When tetragonal LiCu$_2$CrO$_3$ (P4$_2$/mnm, tetragonal) is calculated with PBE+U, the largest atomic spin magnetic moment is 3.450 μB.
When Pt3Hg (Pm-3m) (-0.8% biaxial strain in the (111) plane) is calculated with LDA, the minimum optical phonon frequency ω$_{min}$ at the Γ point (imaginary modes negative) is 108.4 1/cm.
When orthorhombic LiCuO (Cmme, orthorhombic) is calculated with PBE, the density is 3.757 g/cm³, the average nearest-neighbour interatomic distance is 1.840 Å, the unit-cell parameter a is 5.681 Å, the b lattice parameter is 6.096 Å, the c-axis lattice parameter is 4.415 Å and the average distance from the Li site to its 2 nearest neighbors is 1.836 Å.
We ran PET-OMAD-S (machine-learned potential) on TiRh (P4/mmm) and found that its average volume per atom is 14.4 Å^3/atom. When it is measured, the volume is 14.60 Å³/atom (diffraction).
We ran PBEsol on a sheet of WMoTe4 (+2% biaxial strain in its plane) and found that its average nearest-neighbour interatomic distance is 2.735 Å, its vertical distance between the top and bottom atoms is 4.094 Å, its minimum first-shell distance around Te is 2.691 Å and its maximum first-shell bond length around tellurium is 2.842 Å.
We ran SCAN on tetragonal Mg$_2$YCSb (P4/mmm, tetragonal) and found that its density of states within about 0.2 eV of the Fermi energy is 0.098 states/eV per atom.
When monoclinic W$_2$MoGe$_2$Si$_4$ (Cm, monoclinic) (-4.5% strain along [010], no Poisson relaxation) is calculated with MACE-MPA-0 (machine-learned potential), the strain energy E$_s$ is 42.62 meV/atom and the uniaxial stress (tension positive) is -21.88 GPa.
When a 2D form of VHfS$_2$Se$_2$ (-1% uniaxial strain along the shortest lattice vector) is calculated with PBE, the net spin moment is 0.18 μB/atom.
We ran SevenNet-l3i5 (machine-learned potential) on IrNiCu4Ga4 (P4mm) (-1.5% uniaxial strain along [001]) and found that its strain energy E$_s$ is 0.758 meV/atom and its uniaxial stress (tension positive) is -1.276 GPa.
We ran PBEsol on antiperovskite Ca$_3$SbN and found that its average volume per atom is 22.3 Å^3/atom. In experiments on it, the volume is 22.87 Å³/atom (diffraction).
When Al2SeS (Pmn21) is calculated with RPBE, the average volume per atom is 26.5 Å^3/atom.
We ran MACE-MPA-0 (machine-learned potential) on CoPtSi4 (P4/mmm) and found that its minimum optical phonon frequency ω$_{min}$ at the Γ point (imaginary modes negative) is 90.17 1/cm.
When orthorhombic Ni$_2$CuSn (Amm2, orthorhombic) (+2.25% shear deformation between [010] and [001]) is calculated with r2SCAN, the density of states within about 0.2 eV of the Fermi energy is 0.575 states/eV per atom, the strain energy E$_s$ is 1.073 meV/atom and the shearing stress (τ) is 1.226 GPa.
We ran PBEsol on trigonal Ti$_4$Al$_2$CN (P$\bar{3}$m1, trigonal) (-0.5% (0001) biaxial strain) and found that its (0001) out-of-plane strain is 0.321 %.
When tetragonal TaMoIn$_6$ (P4/mmm, tetragonal) (+1.5% (100) biaxial strain, out-of-plane dimension fixed) is calculated with PBE, the average nearest-neighbour interatomic distance is 3.012 Å, the minimum first-shell distance around Ta is 3.012 Å and the maximum first-shell bond length around tantalum is 3.238 Å.
We ran PBEsol on monoclinic Ni$_4$Cd$_3$Si$_3$ (Pm, monoclinic) (+2.4% (100) biaxial strain, out-of-plane dimension fixed) and found that its density of states within about 0.2 eV of the Fermi energy is 0.299 states/eV per atom and its average in-plane stress (tensile positive) is 7.033 GPa.
We ran r2SCAN on orthorhombic ordered Cd$_{0.8}$Hg$_{0.2}$Te (Imm2, orthorhombic) (uniaxial [100] strain of +1%) and found that its unit-cell parameter a is 4.690 Å, its b lattice parameter is 23.20 Å, its c-axis lattice parameter is 6.511 Å, its density is 6.038 g/cm³, its average nearest-neighbour interatomic distance is 2.841 Å and its minimum first-shell distance around Cd is 2.839 Å.
When Re2V2S7Se (Pm) is calculated with PBE+D3(BJ), the average distance from the Re site to its 6 nearest neighbors is 2.436 Å.
We ran PBE on hexagonal WCoGe (P$\bar{6}$2m, hexagonal) (keeping the WPdGe lattice) and found that its average nearest-neighbour interatomic distance is 2.533 Å and its average distance from the Co site to its 12 nearest neighbors is 2.785 Å.
When orthorhombic ordered Si$_{0.5}$Sn$_{0.5}$O$_2$ (Cmmm, orthorhombic) is calculated with TASK, the directional harmonic mean hole mass ⟨1/m$_h$*⟩⁻¹ is 1.413 mₑ.
When tetragonal MgCu$_2$O$_4$ (I4$_1$/a, tetragonal) is calculated with PBE, the formation energy per atom is -1.10 eV atom⁻¹.
We ran PBE on orthorhombic MnFePd$_3$Ni$_3$ (Amm2, orthorhombic) (uniaxial [010] strain of +0.75%) and found that its maximum first-shell bond length around manganese is 2.723 Å and its avg. transverse strain ε$_T$ is -0.266 %.
We ran WC on BaFeO3 (Pm-3m) (spins ferromagnetic) and found that its density of states within about 0.4 eV of the Fermi energy is 0.246 states/eV per atom, its spin polarisation near the Fermi level is -22.51 % and its largest atomic spin magnetic moment is 2.817 μB.
When trigonal ScGe$_2$SbS$_5$ (P3m1, trigonal) is calculated with vdW-DF, the electron effective mass m* is 0.62 mₑ.